Within PET-OMat-S (machine-learned potential), CoCuAl2 in P4/mmm is found to have a volume of 12.4 Å³ per atom.
Br2NbSe2 in C2/m, no. 12 (+3.6% (001) biaxial strain) was studied in PBE+D3(BJ), where its volume equals 26.5 Å³ per atom. In experiments on unstrained Br2NbSe2 (C2/m), the volume is 25.58 Å³/atom (293 K, diffraction).